Computed values

## FePd (space group R-3m)
EAM (force field) results
lowest optical phonon frequency at Γ (imaginary shown as negative): 106.4 cm-1

## alpha-stannous sulfide (space group Pnma, No. 62), biaxially strained by -2.4% in the (100) plane
rVV10 results
lowest optical phonon frequency at Γ (imaginary shown as negative): 33.00 cm-1

## platinum monogermanide (space group Pnma, No. 62), constrained to the NiGe lattice
PBEsol results
lowest optical phonon frequency at Γ (imaginary shown as negative): 103.2 cm-1

## SnSi₁₁ (space group P3m1, No. 156)
MACE-MPA-0 (machine-learned potential) results
lowest optical phonon frequency at Γ (imaginary shown as negative): 50.08 cm-1

## lithium chloride (space group P6₃mc, No. 186), -2.4% (0001) biaxial strain, out-of-plane dimension fixed
PBEsol results
lowest optical phonon frequency at Γ (imaginary shown as negative): 67.20 cm-1
mean electronic dielectric constant ε∞: 2.593
experimental value: unstrained LiCl (rocksalt, Fm-3m): electronic permittivity 2.7 (long-wavelength electronic)

## natroxalate (NaCO₂), uniaxial [010] strain of -0.5%
PBEsol results
lowest optical phonon frequency at Γ (imaginary shown as negative): 55.57 cm-1
mean electronic dielectric constant ε∞: 2.360
directionally averaged long-wavelength refractive index: 1.536
experimental value: unstrained NaCO2 (P21/c): refractive index 1.415 (at 589 nm, least principal value)

## gray selenium (Se), uniaxial [112̄0] strain of -0.75%
revPBE+D3 results
lowest optical phonon frequency at Γ (imaginary shown as negative): 108.9 cm-1

## CuPt-ordered GaP₀.₅As₀.₅
PET-OMat-S (machine-learned potential) results
lowest optical phonon frequency at Γ (imaginary shown as negative): 65.54 cm-1

## LiPbSi (space group P6₃/mmc, No. 194)
MACE-MPA-0 (machine-learned potential) results
lowest optical phonon frequency at Γ (imaginary shown as negative): 35.83 cm-1

## ordered ScIn₀.₅Ga₀.₅O₃ (space group P3̄m1, No. 164)
PBEsol results
lowest optical phonon frequency at Γ (imaginary shown as negative): 68.94 cm-1
mean electronic dielectric constant ε∞: 4.783
directionally averaged long-wavelength refractive index: 2.187
optical birefringence (extraordinary minus ordinary): -0.047

## In₂GeSnO₇ (space group Cm, No. 8)
MACE-MPA-0+D3(BJ) (machine-learned potential) results
lowest optical phonon frequency at Γ (imaginary shown as negative): 77.44 cm-1

## 3R-moly disulfide (space group R3m, No. 160)
LDA results
lowest optical phonon frequency at Γ (imaginary shown as negative): 292.5 cm-1

## ordered NiGe₀.₂₅Si₀.₇₅ (space group Pm, No. 6)
GFN1-xTB (tight binding) results
remark: doubtful: it relaxed to a cell whose proportions differ from the given one's by over 8%
lowest optical phonon frequency at Γ (imaginary shown as negative): 77.13 cm-1

## Hf3Si3N8 (space group P-6)
PET-OMat-S (machine-learned potential) results
lowest optical phonon frequency at Γ (imaginary shown as negative): -107.8 cm-1

## PbAg2O2 (space group I41/amd)
MACE-MPA-0 (machine-learned potential) results
lowest optical phonon frequency at Γ (imaginary shown as negative): -188.7 cm-1

## α-quartz silicon(IV) oxide (space group P3₂21, No. 154), biaxially strained by +1% in the (0001) plane
r2SCAN+D3(BJ)-ATM results
lowest optical phonon frequency at Γ (imaginary shown as negative): 128.9 cm-1
mean electronic dielectric constant ε∞: 2.383
directionally averaged long-wavelength refractive index: 1.544
optical birefringence (extraordinary minus ordinary): 0.006
experimental value: unstrained SiO2 (quartz, P3121): refractive index 1.544 (optical frequencies), size of the birefringence 0.0091 (single crystal, at 600 nm); unstrained SiO2 (α-quartz, P3121): electronic permittivity 2.4

## Ba2ScTaO6 (space group P4/mmm), +0.5% biaxial strain in the (110) plane
PBE results
lowest optical phonon frequency at Γ (imaginary shown as negative): -124.1 cm-1

## CdHg₂SeTe₂ (space group P3m1, No. 156)
PET-OMAD-S+D3(BJ) (machine-learned potential) results
lowest optical phonon frequency at Γ (imaginary shown as negative): 11.13 cm-1

## SnGeSi2O8 (space group P2/m)
SevenNet-l3i5 (machine-learned potential) results
lowest optical phonon frequency at Γ (imaginary shown as negative): 149.3 cm-1

## In₂Ge₂O₅ (space group P3̄m1, No. 164)
rVV10 results
lowest optical phonon frequency at Γ (imaginary shown as negative): -183.5 cm-1

## TiPt3Si4 (space group Pm)
PET-MAD-S 1.6 (machine-learned potential) results
lowest optical phonon frequency at Γ (imaginary shown as negative): 54.51 cm-1

## TiTaW2Mo4 (space group R-3m)
SevenNet-0 (machine-learned potential) results
lowest optical phonon frequency at Γ (imaginary shown as negative): 74.53 cm-1

## MgZnSn2O6 (space group R3)
PBE+D3(BJ) results
lowest optical phonon frequency at Γ (imaginary shown as negative): 122.4 cm-1

## HgZnSSe (space group Pmm2)
PBEsol results
lowest optical phonon frequency at Γ (imaginary shown as negative): 34.59 cm-1

## 2H-Si₀.₅Ge₀.₅, -2.4% (0001) biaxial strain, out-of-plane dimension fixed
PBEsol results
lowest optical phonon frequency at Γ (imaginary shown as negative): 64.18 cm-1

## AuCu3-type YSn₃
CHGNet 0.3.0 (machine-learned potential) results
lowest optical phonon frequency at Γ (imaginary shown as negative): -33.95 cm-1

## wurtzite aluminium antimonide (space group P6₃mc, No. 186)
PBE+D3 results
lowest optical phonon frequency at Γ (imaginary shown as negative): 48.37 cm-1

## ordered Hf₀.₅Zr₀.₂₅Ti₀.₂₅O₂ (space group P4̄2m, No. 111)
PBEsol results
lowest optical phonon frequency at Γ (imaginary shown as negative): 101.1 cm-1

## hexagonal zinc monosulfide
PET-OMat-S (machine-learned potential) results
lowest optical phonon frequency at Γ (imaginary shown as negative): 75.12 cm-1

## NaY₂Zn₈In (space group Pmm2, No. 25)
PET-MAD-S 1.6 (machine-learned potential) results
lowest optical phonon frequency at Γ (imaginary shown as negative): 38.07 cm-1

## ordered Mg₀.₅Cd₀.₅F₂ (space group Cmmm, No. 65), biaxially strained by +3% in the (010) plane
PET-OMAD-S (machine-learned potential) results
lowest optical phonon frequency at Γ (imaginary shown as negative): 80.95 cm-1

## Ge5Si3 (space group P3m1), +1.2% uniaxial strain along [1-100]
PET-MAD-S 1.6 (machine-learned potential) results
lowest optical phonon frequency at Γ (imaginary shown as negative): 53.79 cm-1